crystal & space group & case & measured & functional & remark & result \\
\hline
Au$_{2}$TaWZr$_{4}$ & P4/mmm, No. 123 & (1,1) superlattice & - & PBEsol & - & mean density of states in a window of roughly ±0.4 eV centred on E$_{F}$ 0.902 states/eV per atom \\
Co$_{2}$MnSn & Fm-3m, No. 225 & - & saturation moment per atom 1.27 μB & LDA & - & total magnetic moment per atom 1.25 μB per atom \\
BCCo$_{2}$Dy & I4mm, No. 107 & - & - & HSE12 & - & calculated bandgap 0.00 eV \\
CaMg2S3 & P-3m1 & - & - & r2SCAN & - & conduction-band effective mass 0.49 m₀ \\
CoPdB2 & P21/c & 2 + 2 superlattice & - & r2SCAN & - & θ$_{D}$^el 457.5 K \\
CoS$_{3}$V & P2$_{1}$/m, No. 11 & - & - & r2SCAN & - & mean separation ⟨d⟩ between sulfur and its 3 closest neighbors 2.277 Å \\
CoFeNi$_{2}$ & P4/mmm, No. 123 & - & - & r2SCAN & - & mean atomic volume 10.9 Å^3/atom \\
CoFe$_{2}$Pt$_{3}$ & P4/mmm, No. 123 & - & - & HSE06 & - & calculated bandgap 0.00 eV \\
Ti2CoAl2 & I4mm & - & - & EAM (force field) & - & compression modulus 90 GPa \\
As$_{2}$CdHgP$_{2}$ & C222, No. 21 & (2,2) superlattice & - & LDA & - & mean density of states in a window of roughly ±0.4 eV centred on E$_{F}$ 0.088 states/eV per atom \\
Cu$_{2}$InNi$_{2}$Sb & Imm2, No. 44 & (1,1) superlattice & - & r2SCAN & - & mean separation ⟨d⟩ between nickel and its 6 closest neighbors 2.505 Å \\
CaNaSb & F-43m, No. 216 & - & - & LDA & - & conduction-band effective mass 0.58 m₀ \\
potassium ytterbium selenide & P6$_{3}$/mmc, No. 194 & - & - & HSE06 & 4f levels left out & calculated bandgap 2.89 eV \\
MgPbSe$_{3}$Sn & P3m1, No. 156 & - & - & LDA & doubtful: it includes the strain energy of another functional's geometry & ΔE$_{f}$ -0.70 eV atom⁻¹ \\
GeS$_{4}$Si & Pc, No. 7 & (2,2) superlattice & - & PBEsol & - & ε(0) 8.5 \\
Ga$_{2}$Mg$_{2}$S$_{5}$ & - & ultrathin sheet, 2L, θ = 0°, S aligned over a deeper S atom & - & r2SCAN+D3(BJ) & - & bilayer binding energy 0.273 J m-2 \\
CoGaMnPt & F-43m, No. 216 & - & - & PBEsol+DMFT & - & calculated bandgap 0.00 eV \\
CoNbSi & F-43m, No. 216 & - & - & MS2 & doubtful: it includes the strain energy of another functional's geometry & ΔE$_{f}$ -0.55 eV atom⁻¹ \\
TaSbRh6 & P4/mmm & 1 + 1 superlattice & - & HSE06 & - & mean density of states in a window of roughly ±0.4 eV centred on E$_{F}$ 0.400 states/eV per atom; G$_{VRH}$ 139.5 GPa; E$_{Hill}$ 355.4 GPa; Poisson's ratio ν$_{H}$ in the Hill approximation 0.274; longitudinal wave velocity of the polycrystalline aggregate 5.846 km s⁻¹; transverse elastic wave velocity in the polycrystal 3.260 km s⁻¹ \\
Al$_{3}$CuPt & P2/c, No. 13 & (2,2) superlattice & - & MACE-MPA-0 (machine-learned potential) & - & G$_{VRH}$ 63.14 GPa; E$_{Hill}$ 163.3 GPa; Poisson's ratio ν$_{H}$ in the Hill approximation 0.293; longitudinal wave velocity of the polycrystalline aggregate 5.456 km s⁻¹; transverse elastic wave velocity in the polycrystal 2.950 km s⁻¹; θ$_{D}$^el 392.8 K \\
α-copper indium selenide & - & - & volume 24.30 Å³/atom (293 K, diffraction) & PBEsol & - & mean atomic volume 24.1 Å^3/atom \\
Cd4SeTe3 & R3m & - & - & LDA & doubtful: it includes the strain energy of another functional's geometry & ΔE$_{f}$ -0.26 eV atom⁻¹ \\
IrMoPt$_{5}$W & Cm, No. 8 & (2,2) superlattice & - & LDA & doubtful: it includes the strain energy of another functional's geometry & ΔE$_{f}$ -0.24 eV atom⁻¹ \\
Co$_{4}$GaInNb$_{4}$ & P4/m, No. 83 & (1,1) superlattice & - & r2SCAN & - & mean density of states in a window of roughly ±0.4 eV centred on E$_{F}$ 0.617 states/eV per atom \\
FeB-type titanium monosilicide & Pnma, No. 62 & - & formation enthalpy -0.752 eV/atom (direct reaction calorimetry) & HSE06 & doubtful: it includes the strain energy of another functional's geometry & ΔE$_{f}$ -0.83 eV atom⁻¹ \\
CdCsS$_{3}$Sc & Cmcm, No. 63 & - & - & TPSS & - & median energy of optical transitions 5.397 eV \\
Hf$_{2}$MnNi$_{2}$ & Immm, No. 71 & - & - & r2SCAN & - & ΔE$_{f}$ -0.37 eV atom⁻¹ \\
LaCoInGaBi & Pmm2 & 2 + 2 superlattice & - & PBEsol & - & ΔE$_{f}$ -0.40 eV atom⁻¹ \\
HfVNi2Ge2 & Pmm2 & 2 + 2 superlattice & - & PBEsol & - & total magnetic moment per atom 0.04 μB per atom \\
AuNi$_{2}$Pd$_{2}$ & Pmmn, No. 59 & (2,2) superlattice & - & PBEsol & - & calculated bandgap 0.00 eV \\
rock-salt CaO & Fm-3m & - & CaO (phase not stated): electron mass 0.5 m_e (700 K, Hall mobility) & rSCAN & - & conduction-band effective mass 0.57 m₀ \\
B$_{2}$IrRhSr & P2/c, No. 13 & (2,2) superlattice & - & BLYP & - & mean density of states in a window of roughly ±0.4 eV centred on E$_{F}$ 0.217 states/eV per atom \\